Task: estimate the HSE06 result for ZnSO4 in I-4.
Answer: calculated smallest direct gap 7.34 eV

Q: What does r²SCAN give for TiTa2B4 in Immm?
A: The net spin moment is 0.00 Bohr magnetons per atom.

Task: estimate the r2SCAN+rVV10 result for Ca4S3 (calcium sulfide) in R-3m.
Answer: bulk modulus B 48 GPa

Q: What does r²SCAN give for ScPt5Si (scandium platinum silicide) in P4/mmm?
A: The calculated bandgap energy is 0.00 eV.

Q: What does r2SCAN+DMFT at 600 K with a fixed double counting give for the Fe-Co compound Fe7Co in Im-3m (double counting: fixed, kelvin: 600)?
A: The magnetic-ion PDOS normalized to the total DOS at the poorer DMFT gap edge (0 when the gap is absent or determined by a wide band) is 0.00 %.

Q: What does r²SCAN give for the Sr-Pd compound Sr2Pd in Pnma?
A: The bulk modulus B is 30 GPa.

Task: estimate the a hybrid's calculation of manganese's light (HSE06 ΔSCF on r2SCAN+U's structure, scaled to measurement) result for CaGe2O5 in Pbam.
Answer: Mn²⁺ emission energy 2.366 eV

Task: estimate the RPA on RPBE's orbitals, for r2SCAN's lowest face result for NdB6 (neodymium boride) in Pm-3m.
Answer: RPA surface energy 1.74 J/m^2

Task: estimate the PBEsol result for Ba2Pb(AsO4)2 in R-3m.
Answer: shear modulus 35 GPa and Young's modulus E 91 GPa

Q: What does r²SCAN give for HfW15Ru48 in Fmm2?
A: The bulk modulus B is 326 GPa.

Task: estimate the r²SCAN result for Sc2CdO (scandium cadmium oxide) in R-3m.
Answer: net spin moment 0.00 Bohr magnetons per atom

Q: What does HSE06 with spin-orbit coupling give for In2AsP in P-4m2?
A: The difference between the direct and fundamental band gaps (HSE06+SOC) is 0.00 eV and the Eg(HSE06) − Eg(HSE06+SOC) is 0.09 eV.

Task: estimate the HSE06 result for MgIn2N2 in R-3m.
Answer: calculated bandgap energy 1.06 eV

Task: estimate the r2SCAN+U result for Er2NpO6 (erbium neptunium oxide) in P4_2/mnm.
Answer: mass loss as O2 in the first decomposition step 1.0 %

Task: estimate the r2SCAN+rVV10 result for the Ag3SbSe2S2 (001) surface in C2 (atoms: as cut).
Answer: semilocal IP 4.86 eV and EA (semi-local DFT) 4.34 eV

Q: What does the study of a defect (r2SCAN, against HSE06's band edges) give for substitutional Co on the Al site in Al2HfO5 (aluminum hafnium oxide) in Cmcm?
A: The E_form (mid-gap Fermi level, growth conditions favoring the defect) is -0.04 eV.

Q: What does HSE06 give for chalcopyrite CuAlTe2?
A: The calculated bandgap energy is 2.27 eV.
Experimentally, it has a band gap of 2.06 eV (chalcopyrite, 300 K).

Q: What does r²SCAN give for the (11-1) face of HfZr3Mo8O32 (hafnium zirconium molybdenum oxide) in C2?
A: The surface energy σ is 0.74 J/m^2.

Task: estimate the a search for surface states (r2SCAN, from the crystal's gap and with no slab) result for Cu3SbTe4 in I-42m (remark: with no slab calculated).
Answer: surface band gap (semilocal DFT) 0.00 eV

Task: estimate the r²SCAN result for Ge3P4 in P-43m.
Answer: net spin moment 0.00 Bohr magnetons per atom

Task: estimate the r²SCAN result for RbGe3As3 in Pnma.
Answer: ρ_calc 4.52 g/cm^3, decomposition energy ΔEd (compound minus competing phases) -9 meV/atom and cohesive energy of the solid 3.26 eV per atom

Q: What does r²SCAN give for the Mn-Co-Al compound Mn3Co4Al in I4/mmm?
A: The rms group velocity of electrons at the Fermi energy is 2.27 10⁵ m/s, the ωp,a is 2.44 eV, the b-axis plasma frequency is 2.44 eV and the c-axis plasma energy ħω_p is 2.13 eV.

Task: estimate the r²SCAN result for Ca2Zn17 in R-3m.
Answer: shear modulus 47 GPa and Young's modulus E 118 GPa

Task: estimate the r²SCAN result for a neutral N vacancy defect in ZrTi2N (zirconium titanium nitride) in Cmmm.
Answer: ΔM_tot per vacancy 0.00 μB